At the PBEsol level, C1 La1 N2 Sb1 (P21/m) shows a density of 5.46 g cm⁻³ and an electronic density of states at the Fermi level N(EF) of 0.05 per eV per atom.
At the r²SCAN level, P3 Ru1 Ti2 (R-3c) shows a density of 5.43 g cm⁻³, an energy above the convex hull of competing phases of 83 meV atom⁻¹, a cohesive energy Ec of 5.33 eV/atom and an electronic density of states at the Fermi level N(EF) of 0.58 per eV per atom.
According to r²SCAN, Ir1 Sc1 Si1 (Pnma) has a bulk modulus K of 181 GPa.
At the r²SCAN level, K2 O3 Th1 (C2/m) shows a total magnetic moment per atom of 0.00 Bohr magnetons per atom.
At the r²SCAN level, HT-copper(I) cyanide shows a total magnetic moment per atom of 0.00 Bohr magnetons per atom.
According to r²SCAN+rVV10, Au2 Hg1 Se2 (C2/m) has a total magnetic moment per atom of 0.00 Bohr magnetons per atom.
According to r²SCAN+rVV10, Ge1 H2 Mg1 O4 (Pm) has a density of 4.34 g cm⁻³, an energy above the convex hull of competing phases of 14 meV atom⁻¹ and a cohesive energy Ec of 4.64 eV/atom.
According to HSE06, Ca1 Hf1 O6 Y2 (R3) has a formation energy from the elements of -3.55 eV/atom.
According to r²SCAN, Cu2 Ge1 Se4 Sr1 (Ama2) (remark: the crystal is unstable) has an energy release (−ΔE) on reactive uptake of O2 of 6.02 eV per molecule.
According to r²SCAN+rVV10, Ba2GaSnN (P21/m) has a total magnetic moment per atom of 0.00 Bohr magnetons per atom.
According to r²SCAN, sodium trifluorostannate (R3m) has a formation energy from the elements of -2.64 eV/atom.
According to r²SCAN, B2 N4 Sc3 (Immm) has a density of 3.93 g cm⁻³, an energy above the convex hull of competing phases of 249 meV atom⁻¹, a cohesive energy Ec of 6.40 eV/atom and an electronic density of states at the Fermi level N(EF) of 0.11 per eV per atom.
At the r²SCAN level, Ba1 La1 O6 Ti2 (P4/mmm) (remark: the magnetic order is undecided) shows a largest atomic magnetic moment of 0.12 μB, a saturation magnetisation μ_0M_s of 0.03 T, a magnitude of the spin polarization at the Fermi level of 7 % and an energy by which FM order is favored over the best competing order of 1 meV per magnetic atom.
At the r²SCAN+U level, Ac1 Ba3 Fe4 O12 (Im-3m) shows a largest atomic magnetic moment of 3.69 μB, a saturation magnetisation μ_0M_s of 0.79 T, a magnitude of the spin polarization at the Fermi level of 100 % and an energy by which FM order is favored over the best competing order of 19 meV per magnetic atom.
At the PBE level, NbNiAl (Cmcm) shows a total magnetic moment per atom of 0.00 Bohr magnetons per atom.
In experiments on Ba3 Lu4 O9 (R3), the band gap is 5.64 eV (powder, diffuse reflectance). At the HSE06 level, Ba3 Lu4 O9 (R32) shows a calculated lowest direct bandgap of 4.70 eV.
At the r²SCAN level, K1 Ni2 Sb1 Te2 (P63/mmc) shows a bulk modulus K of 55 GPa.
As measured, ThOS (P4/nmm) has a density of 8.78 g/cm³ (PbFCl type, X-ray density). According to r²SCAN+rVV10, thorium oxysulfide (P4/nmm) has a density of 8.77 g cm⁻³, an energy above the convex hull of competing phases of -120 meV atom⁻¹ and a cohesive energy Ec of 7.50 eV/atom.
At the HSE06 level, Ac1 O8 Rb1 W2 (I-4) shows a total magnetic moment per atom of 0.00 Bohr magnetons per atom.
At the a learned potential, on a structure that the potential relaxed and DFT didn't level, Be2 Bi1 Ni4 Pb1 (P4mm) shows a volume of the MLFF-optimized structure without DFT optimization of 14.70 A^3/atom, an E_f (MLIP energy and geometry, not DFT-relaxed) of -0.139 eV/atom and a ML-potential decomposition energy (negative if stable, structure relaxed by the potential and not by DFT) of 99 meV atom⁻¹.
At the r²SCAN level, La1 Lu3 S6 (P21/m) shows a density of 6.20 g cm⁻³, an energy above the convex hull of competing phases of -2 meV atom⁻¹ and a cohesive energy Ec of 5.85 eV/atom.
At the HSEsol level, Br1 I1 Lu2 O2 (P21/m) shows a calculated lowest direct bandgap of 4.43 eV, a calculated band gap with SOC of 4.33 eV, a density of 6.56 g cm⁻³ and an energy above the convex hull of competing phases of 46 meV atom⁻¹.
According to r²SCAN, F3 Li1 O1 Ti1 (P21) has a density of 3.29 g cm⁻³, an energy above the convex hull of competing phases of 8 meV atom⁻¹ and a cohesive energy Ec of 5.41 eV/atom.
Experimentally, Ba2 O1 Te1 (P4/nmm) has an optical gap of 3.0 eV (approximate value). According to HSE06, Ba2 O1 Te1 (P4/nmm) has a calculated lowest direct bandgap of 2.65 eV, a density of 5.40 g cm⁻³ and an energy above the convex hull of competing phases of -44 meV atom⁻¹.
According to r²SCAN+U, yttrium chromate(V) (I41/amd) has a total magnetic moment per atom of 0.17 Bohr magnetons per atom.
At the DD-r²SCANH with spin-orbit coupling level, Na1 Nb1 O2 (P63/mmc) shows a calculated bandgap of 2.44 eV.
According to HSE06, silver bismuth tetraiodide (P2/m) has a formation energy from the elements of -0.45 eV/atom.
According to r²SCAN with independent particles and HSE06's gap, at 589 nm, PdGeF8 (C2) (gap: HSE06, wavelength: 589, thickness: 500) has a refractive index n at 589 nm (below the direct band gap) of 1.76 and a birefringence at 589 nm (if below the direct band gap) of 0.045.
At the PET-MAD corrected by r²SCAN level, beta-lanthanum scandium borate shows a mean linear thermal expansion coefficient from 300 to 1200 K by molecular dynamics with a DFT-corrected potential of 6.9 ppm/°C, an absolute value of the average linear CTE (300–1200 K) of 6.9 ppm/°C and a thermal expansion anisotropy (max − min over the cell axes) from 300 K to 1200 K in MD with a DFT-corrected potential of 11.0 ppm/°C.
According to r²SCAN, B4 Co3 Re3 W2 (Pm) has a formation energy from the elements of -0.21 eV/atom.
At the r²SCAN+rVV10 level, La4Cu2O4Se3 (I4/mmm) shows a formation energy from the elements of -2.70 eV/atom.
At the r²SCAN level, Cd1 Mg1 N12 (I-4) shows a density of 0.75 g cm⁻³, an energy above the convex hull of competing phases of 438 meV atom⁻¹ and a cohesive energy Ec of 3.99 eV/atom.